Calculated properties

antiperovskite La₃InO [Pm3̄m] by optB86b-vdW => density 7.10 g/cm³, energy above competing phases -64 meV/atom, states at Fermi level 0.57 per eV per atom
Cd2V2O7 [Fd-3m] by r2SCAN+rVV10 => net moment 0.0 μB per atom
Cl1 Eu2 O4 Pa1 [P4/mmm] by HSE06 => calculated band gap 1.4 eV
palladium platinum selenide Pd₂Pt₂Se [Cmcm] by r2SCAN => net moment 0.0 μB per atom
Ac2C2Te [C2/m] by r2SCAN+rVV10 => calculated band gap 0.0 eV
calcium bismuth oxide Ca₄Bi₂O [I4/mmm] by r2SCAN+rVV10 => density 5.40 g/cm³, energy above competing phases -65 meV/atom, cohesive energy 4.16 eV/atom
Pd on Pd(100), at 445 K and 0.5 ML/s by PBE => terrace barrier 0.730 eV, descent barrier 0.856 eV
barium nickel phosphide Ba₂NiP [Cmcm] by r2SCAN => volume 26 Å³ per atom
delafossite NdCuO₂ by HSE06 (remark: 4f levels left out) => calculated least direct gap 3.89 eV [experimental value: optical gap = 3.14 eV (powder)]
F4 S2 Sm2 Sr1 [P4/nmm] by r2SCAN => energy of formation -3.5 eV per atom
inverse perovskite Ti₃InN by PBE => density 6.11 g/cm³, energy above competing phases 9 meV/atom, cohesive energy 5.55 eV/atom, states at Fermi level 0.98 per eV per atom [experimental value: density = 6.15 g/cm³ (cubic, X-ray density)]
SnS, doped with 10^19.05 cm⁻³ Na, grown at 350 °C with anion share 1 by HSE (33% exact exchange) defect energies in mass action (remark: in holes, at the solubility limit) => log10 of the doping limit per cm³ 19.25
iridium platinum silicide IrPtSi₃ [Pnma], (2 1 0)-oriented surface by r2SCAN => surface energy 1.4 J/m²
calcium titanium fluoride CaTiF₆ [R3̄] by DD-r2SCANH => calculated band gap 11.1 eV
orthorhombic CaZrO3 [Pnma] by r2SCAN+rVV10 => hole self-trapping energy 0.67 eV, depth of the self-trapped hole's level 1.82 eV
Ho-Sc-Ni compound Ho₂ScNi₂ [P4/mbm] by r2SCAN => energy of formation -0.3 eV per atom
thallium zinc gallium sulfide TlZnGaS₄ [I4̄] by r2SCAN+rVV10 => density 4.87 g/cm³, cohesive energy 3.41 eV/atom
scandium lead oxide Sc₃PbO [Pm3̄m], (1 1 1)-oriented surface by r2SCAN => surface energy 0.8 J/m²
ordered W₀.₅Mo₀.₅O₃ [P2₁] by HSE06 => calculated band gap 3.1 eV
La-Zr-Re compound LaZrRe₄ [P3̄m1], (0001)-oriented surface by PBE => surface energy 1.3 J/m²
HfGa2 [I41/amd], (101) surface by r2SCAN => work function 4.3 eV
ordered In₀.₂₅Al₀.₇₅N [Pmn2₁] by r2SCAN => density 4.54 g/cm³, energy above competing phases 22 meV/atom, cohesive energy 5.27 eV/atom
bismuth cadmium gallium oxide BiCd₂GaO₆ [R3], gap: HSE06, wavelength: 589, thickness: 500 by r2SCAN with independent particles and HSE06's gap, at long wavelengths => long-wave refractive index by independent particles 2.18, long-wave birefringence by independent particles 0.079
sodium cadmium chloride Na₂CdCl₄ [Pbam], ion: Na, by: vacancy by the learned potential PET-MAD (on structures that it relaxed and DFT didn't) => migration barrier for Na by vacancies, by a learned potential 0.21 eV, migration barrier for Na by vacancies in all three directions, by a learned potential 0.60 eV